Computed values

[revPBE] anatase (titanium dioxide), -1% uniaxial strain parallel to [001]: average volume per atom = 12 Å³ per atom; vs lab value: unstrained TiO2 (I41/amd): volume = 11.36 Å³/atom (diffraction)
[PBE] PtPdSi (F-43m), -3% uniaxial strain parallel to [001]: average volume per atom = 16 Å³ per atom
[vdW-DF2] CdCu3SnSiO8 (R3m): average volume per atom = 13 Å³ per atom
[PBE] HfWN2 (P-6m2): average volume per atom = 11 Å³ per atom
[PET-OMat-S (machine-learned potential)] lithium manganese(III) oxide (Fddd): average volume per atom = 10 Å³ per atom; vs lab value: LiMnO2 (Pmmn): volume = 9.23 Å³/atom (diffraction)
[PET-OMat-S (machine-learned potential)] ordered CdS0.2Te0.8 (R3m), +1.6% uniaxial strain parallel to [11-20]: average volume per atom = 34 Å³ per atom
[r2SCAN] trigonal tellurium (remark: doubtful: it relaxed to a cell whose proportions differ from the given one's by over 8%): average volume per atom = 36 Å³ per atom; vs lab value: volume = 33.94 Å³/atom (diffraction)
[r²SCAN+rVV10] PbBiO2Cl (Cmcm): average volume per atom = 19 Å³ per atom; vs lab value: volume = 19.49 Å³/atom (diffraction)
[PBE] silver plumbite (C2/c), -2% uniaxial strain parallel to [100]: average volume per atom = 19 Å³ per atom; vs lab value: unstrained Ag2PbO2 (C2/c): volume = 17.30 Å³/atom (diffraction)
[PET-OMat-S (machine-learned potential)] ZrTaTi2Si4 (Pmm2): average volume per atom = 16 Å³ per atom
[PET-OMat-S (machine-learned potential)] MgCu3O4 (P3m1): average volume per atom = 12 Å³ per atom
[PBEsol] cubic perovskite KSnI3 (Pm-3m): average volume per atom = 46 Å³ per atom